Simulation summary

| crystal | space group | functional | remark | result | expt. |
|---|---|---|---|---|---|
| LaCuIn2 | I4/mmm | DFT (r2SCAN) | metallic, and in good metals electrons carry most of the heat | bulk over shear modulus 1.90; longitudinal sound speed 3.71 km/s; transverse sound speed 2.06 km/s; mean sound speed 2.30 km/s; Debye temperature 238 K; minimum lattice thermal conductivity 0.53 W/(m K) | - |
| B1 Se2 Ti6 | P-62m, no. 189 | DFT (r2SCAN) | metallic, and in good metals electrons carry most of the heat | bulk over shear modulus 1.76; longitudinal sound speed 6.83 km/s; transverse sound speed 3.88 km/s; mean sound speed 4.32 km/s; Debye temperature 525 K; minimum lattice thermal conductivity 1.4 W/(m K) | - |
| MnNi4Pd | F-43m | DFT (r2SCAN) | - | nearest neighbours (Ni–Ni) 2.33 Å; nearest neighbours (Mn–Ni) 2.74 Å; nearest neighbours (Ni–Pd) 2.74 Å | - |
| Al1 Sc1 Zn1 | Immm, no. 71 | DFT (r2SCAN) | - | permittivity at 633 nm (ε1) -1.0; permittivity at 633 nm (ε2) 13 | - |
| Ba1 C1 N2 | R-3m, no. 166 | DFT (r2SCAN) | - | electron density of states mass 0.58 m_e; effective density of conduction states at 300 K 1.1e+19 per cm³; distance to the next conduction band 2.54 eV; hole mass 1.3 m_e; hole density of states mass 5.2 m_e; effective density of valence states at 300 K 2.9e+20 per cm³ | - |
| Bi1 O1 Sc2 | P4/nmm, no. 129 | DFT (r2SCAN) | - | permittivity at 633 nm (ε1) 6.9; permittivity at 633 nm (ε2) 9.5 | - |
| Mg2 O7 Sn2 Sr1 | I4/mmm, no. 139 | r2SCAN shifted to the HSE06 gap | - | refractive index at long wavelengths 1.84; electronic permittivity 3.39; refractive index at 589 nm 1.87; birefringence at long wavelengths 0.002; birefringence at 589 nm 0.000; Abbe number 39 | - |
| Ca1 Ni5 | P6/mmm, no. 191 | DFT (r2SCAN) | - | formation energy -0.08 eV per atom | - |
| Ca2 Sb1 | P4/nmm, no. 129 | r2SCAN+rVV10 | - | states at Fermi level with spin-orbit coupling 0.12 per eV per atom | - |
| Fe1 Li2 O4 Si1 | Pnma, no. 62 | r2SCAN+U | - | volume 10.5 Å³ per atom | Fe1 Li2 O4 Si1 (Pmn21): volume = 10.44 Å³/atom (diffraction) |
| B3 Hf1 V1 | Cmcm, no. 63 | DFT (r2SCAN) | - | field gradient Vzz (Hf) 7.08 ×10²¹ V/m²; field gradient's asymmetry (Hf) 0.89; quadrupole coupling size (Hf) 577 MHz; highest NQR line (Hf) 113 MHz; field gradient Vzz (V) -4.45 ×10²¹ V/m²; field gradient's asymmetry (V) 0.69 | - |
| MgTiSiO5 | Cc | hybrid DFT (HSE06) | - | calculated least direct gap 4.77 eV; calculated band gap with spin-orbit coupling 4.73 eV | - |